According to r²SCAN+U, Ca2CuTeO6 [P-1] has a largest atomic moment of 0.72 μB, a magnetisation of 0.00 T and a lead of parallel spins over the best other order of -3 meV per magnetic atom. At the r²SCAN level, V2MoO6 [P42/mnm] shows a largest atomic moment of 1.22 μB, a magnetisation of 0.50 T and a lead of parallel spins over the best other order of 30 meV per magnetic atom. At the r²SCAN level, Hf₃Ti [P-6m2] (remark: the magnetic order is undecided) shows a largest atomic moment of 0.40 μB, a magnetisation of 0.03 T, a size of the spin polarisation at Fermi level of 1 % and a lead of parallel spins over the best other order of 3 meV per magnetic atom. At the r²SCAN+U level, Ca₃LaTaV₂WO₁₂ [P2₁] shows a largest atomic moment of 2.02 μB, a magnetisation of 0.00 T and a lead of parallel spins over the best other order of -17 meV per magnetic atom. According to r²SCAN+U+rVV10, Ni₆TiO₈ [Fm-3m] has a largest atomic moment of 1.66 μB, a magnetisation of 0.00 T and a lead of parallel spins over the best other order of -105 meV per magnetic atom. According to r²SCAN+U, Na₂SrCoO₄ [I-42m] has a largest atomic moment of 3.01 μB, a magnetisation of 0.53 T and a lead of parallel spins over the best other order of 11.2 meV per magnetic atom. At the r²SCAN+rVV10 level, Ni2Rh2Ir [C2/m] (remark: the magnetic order is undecided) shows a largest atomic moment of 0.37 μB, a magnetisation of 0.18 T, a size of the spin polarisation at Fermi level of 8 % and a lead of parallel spins over the best other order of 0.0 meV per magnetic atom. At the r²SCAN level, full-Heusler Fe₂TaGa shows a largest atomic moment of 1.99 μB, a magnetisation of 0.00 T, a size of the spin polarisation at Fermi level of 0.00 % and a lead of parallel spins over the best other order of -14 meV per magnetic atom. According to r²SCAN, Zn₄CoFe₂GaSn₄N₁₂ [C2] (remark: the magnetic order is undecided) has a largest atomic moment of 3.48 μB, a magnetisation of 0.23 T and a lead of parallel spins over the best other order of -279 meV per magnetic atom. At the r²SCAN level, MnCo₂Ni [Fm-3m] shows a largest atomic moment of 3.26 μB, a magnetisation of 1.94 T, a size of the spin polarisation at Fermi level of 70 % and a lead of parallel spins over the best other order of 132 meV per magnetic atom. According to r²SCAN, NaBa2Ge2 [P4/mbm] (remark: the magnetic order is undecided) has a largest atomic moment of 0.06 μB, a magnetisation of 0.02 T and a size of the spin polarisation at Fermi level of 11 %. At the r²SCAN level, Co2C [Pnnm] shows a largest atomic moment of 0.69 μB, a magnetisation of 0.00 T, a size of the spin polarisation at Fermi level of 0.00 % and a lead of parallel spins over the best other order of -19 meV per magnetic atom. At the r²SCAN+U level, copper metasilicate [Pmma] shows a largest atomic moment of 0.74 μB, a magnetisation of 0.00 T and a lead of parallel spins over the best other order of -2 meV per magnetic atom. According to r²SCAN+U, Sr₂Cu(PO₄)₂ [C2/m] has a largest atomic moment of 0.72 μB, a magnetisation of 0.00 T and a lead of parallel spins over the best other order of -11 meV per magnetic atom. According to PBEsol, B20 manganese monosilicide has a largest atomic moment of 0.91 μB, a magnetisation of 0.48 T, a size of the spin polarisation at Fermi level of 32 % and a lead of parallel spins over the best other order of 20 meV per magnetic atom. In experiments on it, the ordered moment is 0.4 μB (B20, for Mn, approximate, helical ordered state) and the saturation magnetisation is 0.188 T (field-induced saturation, low temperature). At the r²SCAN+rVV10 level, TaF3 [Immm] shows a largest atomic moment of 0.31 μB, a magnetisation of 0.00 T and a lead of parallel spins over the best other order of -19 meV per magnetic atom. According to r²SCAN, SrPbLa₂Ni₂Ru₂O₁₂ [P1] has a largest atomic moment of 1.63 μB and a lead of parallel spins over the best other order of -22 meV per magnetic atom. According to r²SCAN, iron ditelluride [Pa-3] has a largest atomic moment of 3.18 μB, a magnetisation of 0.00 T, a size of the spin polarisation at Fermi level of 0.00 % and a lead of parallel spins over the best other order of -66 meV per magnetic atom. According to r²SCAN, Pb₉Mn₃O₁₆ [P-4n2] has a largest atomic moment of 2.53 μB, a magnetisation of 0.00 T and a lead of parallel spins over the best other order of -3 meV per magnetic atom. According to PBE0, FeAlBP3O12 [P-3] (remark: the magnetic order is undecided) has a largest atomic moment of 4.03 μB and a magnetisation of 0.00 T. At the HSE06 level, rhombohedral LaFeO3 [R-3c] shows a largest atomic moment of 3.97 μB, a magnetisation of 0.00 T and a lead of parallel spins over the best other order of -227 meV per magnetic atom. Experiment gives LaFeO3 (orthoferrite (perovskite), Pnma) a saturation magnetisation of 0.00829 T (298 K, weak net moment of canted antiferromagnet). Experiment gives LaFeO3 (orthorhombic perovskite, Pnma) an ordered moment of 4.4 μB (for Fe, neutron diffraction). According to r²SCAN+U, perovskite copper selenite [Pnma] has a largest atomic moment of 0.70 μB, a magnetisation of 0.20 T and a lead of parallel spins over the best other order of 3 meV per magnetic atom. Experimentally, CuSeO3 (Pnma) has a saturation moment per atom of 0.16 μB (powder, SQUID magnetometry in 1 T). Experimentally, CuSeO3 (monoclinic, P21/c) has an ordered moment of 0.73 μB (for Cu, 1.5 K, neutron diffraction). At the r²SCAN+U level, Fe₅F₁₈ [P-31m] shows a largest atomic moment of 4.08 μB, a magnetisation of 0.06 T and a lead of parallel spins over the best other order of -56 meV per magnetic atom. At the r²SCAN level, CaMnSiS4 [I-4] shows a largest atomic moment of 4.19 μB, a magnetisation of 0.00 T and a lead of parallel spins over the best other order of -25.3 meV per magnetic atom. At the r²SCAN level, PbMnVO₅ [Pbam] shows a largest atomic moment of 3.15 μB, a magnetisation of 0.00 T and a lead of parallel spins over the best other order of -70 meV per magnetic atom. At the r²SCAN level, SmAl₂C₂ [P6₃/mmc] (remark: 4f moments left out) shows a largest atomic moment of 0.07 μB, a magnetisation of 0.00 T and a size of the spin polarisation at Fermi level of 0.00 %. At the r²SCAN+U level, NiPd₃O₄ [Cmmm] shows a largest atomic moment of 1.60 μB, a magnetisation of 0.00 T, a size of the spin polarisation at Fermi level of 0.00 % and a lead of parallel spins over the best other order of -14 meV per magnetic atom. According to r²SCAN, MnFeSi2 [Fm-3m] has a largest atomic moment of 0.30 μB, a magnetisation of 0.14 T, a size of the spin polarisation at Fermi level of 50 % and a lead of parallel spins over the best other order of 4 meV per magnetic atom. At the r²SCAN level, Cu6Cr3RhMo4O24 [C2/c] shows a largest atomic moment of 2.21 μB, a magnetisation of 0.09 T and a lead of parallel spins over the best other order of -16 meV per magnetic atom. At the r²SCAN+U level, KV₃Si₂O₉ [P6₃/mmc] shows a largest atomic moment of 1.47 μB, a magnetisation of 0.00 T and a lead of parallel spins over the best other order of -5 meV per magnetic atom. According to r²SCAN, Fe₂Cu [I4/mmm] has a largest atomic moment of 2.93 μB, a magnetisation of 1.85 T, a size of the spin polarisation at Fermi level of 74 % and a lead of parallel spins over the best other order of 12.7 meV per magnetic atom. According to r²SCAN, CoNi₂Cu [R-3m] (remark: the magnetic order is undecided) has a largest atomic moment of 2.00 μB, a magnetisation of 0.86 T, a size of the spin polarisation at Fermi level of 65 % and a lead of parallel spins over the best other order of 2 meV per magnetic atom.